Calculated properties

compound	space group	case	functional	remark	result	experiment
TiLa₃O₄Cl₅	Pnma, orthorhombic	-	r2SCAN+D3(BJ)	-	conduction-band effective mass 2.35 m0	-
cadmium tin selenide Cd₄SnSe₅	I-4, tetragonal	-	MACE-MPA-0 (machine-learned potential)	-	incompressibility 36 GPa	-
magnesium molybdenum indium oxide Mg₂MoInO₆	R3, rhombohedral	+1% equibiaxial strain in (0001)	LDA	-	highest spin magnetic moment among all atomic sites 0.689 μB	-
cesium niobium oxide CsNbO₃	R3m, rhombohedral	-	r2SCAN+D3(BJ)-ATM	-	average volume per atom 15.2 Å³ per atom	CsNbO3 (P21/c): volume = 18.67 Å³/atom (diffraction)
Ni₃Au₂CuSn₂ intermetallic	Pm, monoclinic	uniaxial strain ∥ [100]: +2.4%	GGA-PBEsol	-	calculated band gap 0.00 eV	-
magnesium manganese copper nitride MgMnCu₂N	P4/mmm, tetragonal	-	MACE-MPA-0 (machine-learned potential)	not the ground state	average volume per atom 12.5 Å³ per atom	-
Ni₂In intermetallic	Cmcm, orthorhombic	uniaxial strain ∥ [100]: +3%	r²SCAN	-	average volume per atom 13.6 Å³ per atom	unstrained Ni2In (P63/mmc): volume = 13.56 Å³/atom (diffraction)
W2Ru5Ni	Amm2	+2% biaxial strain in the (001) plane	r²SCAN	doubtful	E_strain 19.72 meV/atom	-
titanium niobium carbide TiNbC	P-3m1, trigonal	ordering with P-3m1 symmetry, 12% of pairs unlike	HSE06	-	calculated band gap 0.00 eV	-
HgCu₂SiS₄	I-42m, tetragonal	at 8 GPa	GGA-PBEsol	-	direction-averaged hole mass mh (harmonic mean) 0.373 m0	-
iron bismuth niobium oxide Fe₂BiNbO₆	R3, rhombohedral	-	optB88-vdW	-	net spin moment 0.80 μ_B/atom	-
Nb₅Cr intermetallic	Cmmm, orthorhombic	-	r²SCAN	-	D(E) averaged from about 0.2 eV below to about 0.2 eV above EF 1.205 states/eV per atom	-
ZnCdS4	P21/c	-	GGA-PBEsol	-	incompressibility 75 GPa	-
PtRhNiAl3	P4mm	-	GGA-PBEsol	-	D(E) averaged from about 0.4 eV below to about 0.4 eV above EF 0.399 states/eV per atom; energy relative to the I4/mmm ordering 7.136 meV/atom	-
rubidium manganese bromide Rb₂MnBr₄	I4/mmm, tetragonal	-	GGA-PBEsol	not the ground state	elastic tensor component C44 4.68 GPa; highest spin magnetic moment among all atomic sites 4.484 μB; Hill-averaged Poisson ratio 0.318; vL (polycrystal) 2.764 km/s; shear sound speed (polycrystalline) 1.427 km/s; Debye temperature from elastic constants 147.8 K	-
RuCu₂ intermetallic	P-3m1, trigonal	-	mBEEF	-	average volume per atom 12.2 Å³ per atom	-